DFT results

The (110) surface of chalcopyrite AgAlSe2 (space group I-42d) (6.3 Å film) was studied in PET-OMAD-S (machine-learned potential), where its surface formation energy equals 0.36 J m⁻².

Within PBE+D3(BJ), Ga substituting for Sn (next to 3 S and 3 Te) in Sn2S2SeTe (space group P3m1) (under +1% of biaxial strain in the (0001) plane (on the ordered crystal's own axes), 12.5% Ga) (remark: doubtful: the average over energy may be far from the value at the Fermi level itself, and can even change the other way) is found to have a N(E) within ~0.4 eV of E$_F$ of 0.206 states/eV per atom.

Neutral $\mathrm{Va_{C}}$ in CSi$_3$ (space group P3m1, trigonal) (36 atoms per supercell) was studied in DFT-PBEsol, where its N(E) within ~0.4 eV of E$_F$ equals 0.175 states/eV per atom.

tetragonal lead tungsten oxide(001) (9.0 Å thick layer) was studied in PBE0@PBE, where its CBM depth below vacuum equals 3.06 eV.

PbSSeSn (space group R3m, rhombohedral) was studied in PET-OMat-S (machine-learned potential), where its elastic modulus C$_{44}$ equals 14.08 GPa, its ν$_H$ equals 0.327, its isotropic aggregate V$_P$ equals 2.946 km/s, its polycrystalline transverse sound velocity equals 1.495 km/s and its Debye temperature from elastic constants equals 165.3 K.

Within DFT-PBEsol, the (10$\bar{1}$0) face of BaCl$_2$ (barium dichloride) (space group P$\bar{6}$2m, hexagonal) (20.8 Å thick layer) is found to have a surface formation energy of 0.29 J m⁻².

Neutral $\mathrm{Va_{Se}}$ (site 2 of 3) in Al$_2$Se$_3$ (dialuminum triselenide) (space group Cc, monoclinic) (supercell of 30 atoms, under aluminum-rich conditions) was studied in WC (remark: doubtful: it includes the strain energy of another functional's geometry), where its E$_f$ equals 1.93 eV.

Within AM05, a (010) film of ZrO$_2$ (zirconium(IV) oxide) (approx. thickness 10 Å, Se instead of the outermost O) is found to have a CBM depth below vacuum of 4.55 eV.

A sheet of 3R-molybdenum(IV) selenide (number of layers: 2) was studied in HSE06@PBE, where its computed VBM–CBM gap equals 1.60 eV. When MoSe2 (R3m) is measured, the optical gap is 1.54 eV (nanostructure, 1 layer, photoluminescence).

BaFe2PAs (space group I4mm) was studied in PET-OMat-S (machine-learned potential), where its V/N equals 19.2 Å^3/atom.

Neutral $\mathrm{Va_{Li}}$ in LiBO$_2$ (lithium metaborate) (space group P2$_1$/c, monoclinic) (32 atoms per supercell, pure elements as reference) was studied in DFT-PBEsol, where its E$_f$ equals 5.44 eV.

Within DFT-PBE, $\mathrm{B_{C}}$ in C$_2$Na$_2$Pd (space group P$\bar{3}$m1, trigonal) (1 in every 12 substituted) (remark: doubtful: it includes the strain energy of another functional's geometry) is found to have a substitution energy of 1.58 eV.

The (110) surface of B2 NiAl (space group Pm-3m) (12.3 Å film) was studied in DFT-PBE, where its work function Φ equals 4.78 eV. As measured, it has a work function of 4.8 eV (single crystal, (110) face).

BiFeO$_3$ (bismuth iron oxide) (space group R3c, rhombohedral) was studied in DFT-PBEsol (remark: not the ground state), where its N(E) within ~0.2 eV of E$_F$ equals 0.587 states/eV per atom, its spin polarization near the Fermi level equals -63.68 % and its maximum site-projected spin moment equals 2.598 μB. In experiments on BiFeO3 (R3c), the ordered moment is 4.11 μB (rhombohedrally distorted perovskite, single crystal, for Fe).

IrMn$_3$(10$\bar{1}$0) (space group P6$_3$/mmc, hexagonal) (8.9 Å thick layer) was studied in DFT-PBE (remark: doubtful), where its work function Φ equals 4.85 eV.

Within PBE+D3, $\mathrm{Hg_{In}}$ (site 2 of 3) in In$_3$N$_4$Tl (space group P3m1, trigonal) (1 in every 12 substituted) (remark: doubtful: it includes the strain energy of another functional's geometry) is found to have a substitution energy of 3.07 eV.

AgCoSb$_2$Y$_2$(11$\bar{2}$0) (space group R3m, rhombohedral) (9.1 Å thick layer) was studied in WC, where its CBM depth below vacuum equals 3.16 eV.

Within MEAM (force field), Al$_7$Mg(11$\bar{2}$0) (space group R$\bar{3}$m, rhombohedral) (7.2 Å thick layer) is found to have a surface formation energy of 0.81 J m⁻².

Within EAM (force field), the (001) face of Ni (nickel) (space group Fm$\bar{3}$m, cubic) (8.7 Å thick layer) is found to have a surface formation energy of 1.75 J m⁻². Experimentally, Ni (Fm-3m) has a mean surface energy of 2.28 J/m² (crystal-vapor).

ordered Ta$_{0.8}$Nb$_{0.2}$C (space group R$\bar{3}$m, rhombohedral) was studied in DFT (LDA), where its E$_{form}$ equals -0.72 eV/atom.

Within DFT-PBE, Cu$_2$Ni(010) (space group Immm, orthorhombic) (7.2 Å thick layer) is found to have a surface formation energy of 1.73 J m⁻².

Within DFT (r2SCAN), AlGa$_2$In$_2$Sb$_5$ (space group R3m, rhombohedral) is found to have a V/N of 31.5 Å^3/atom.

rock-salt lead monoselenide(110) (17.6 Å thick layer) was studied in DFT-PBE, where its mean distance to the closest neighbouring atom equals 2.920 Å, its film thickness t from the outermost nuclear positions equals 15.44 Å and its minimum nearest-neighbour distance equals 2.887 Å.

ClHLi$_2$(11$\bar{2}$0) (space group R$\bar{3}$m, rhombohedral) (11.6 Å thick layer) was studied in PW91 (remark: doubtful: it includes the strain energy of another functional's geometry), where its surface formation energy equals 0.21 J m⁻².

Within PET-OMat-S (machine-learned potential), ordered Sc$_{0.5}$In$_{0.5}$N (space group C2/m, monoclinic) is found to have a bulk modulus K of 177 GPa.

A vanadium-for-Ta substitution in ordered Ta$_{0.5}$Nb$_{0.5}$N (space group P$\bar{6}$m2, hexagonal) (1 in every 9 substituted) was studied in PET-OMat-S (machine-learned potential), where its substitution energy equals 0.14 eV.

ordered Ge$_{0.5}$Si$_{0.5}$O$_2$(100) (space group P2$_1$, monoclinic) (8.8 Å thick layer) was studied in DFT-PBE, where its surface formation energy equals 1.21 J m⁻².

Within DFT-PBEsol, As$_3$GaIn$_3$P (space group Pm, monoclinic) is found to have an E$_{form}$ of -0.22 eV/atom.

The (001) face of Ta (elemental tantalum) (space group Im$\bar{3}$m, cubic) (10.0 Å thick layer) was studied in DFT-PBEsol, where its N(E) within ~0.2 eV of E$_F$ equals 0.861 states/eV per atom.

$\mathrm{Pb_{Al}}$ (next to 1 Al and 3 Te) in a sheet of ordered AlTe$_{0.5}$Se$_{0.5}$ (1 in every 18 substituted) was studied in revPBE+D3 (remark: doubtful), where its work function Φ equals 3.79 eV.

Within SevenNet-0 (machine-learned potential), neutral $\mathrm{C_{i}}$ in YB$_6$ (yttrium hexaboride) (space group Pm$\bar{3}$m, cubic) (supercell of 28 atoms, under yttrium-rich conditions) is found to have an E$_f$ of 1.19 eV.

Within DFT-PBEsol, Ag5PS4Cl2 (space group Amm2) is found to have a unit cell dimension a of 7.307 Å, a b-axis lattice constant of 11.10 Å and a lattice constant c of 6.070 Å. Measurements on Ag5PS4Cl2 (Amm2) find a = 7.44, b = 11.17, c = 6.3 Å (single crystal, 296 K, single-crystal X-ray diffraction, on the paper's own axes).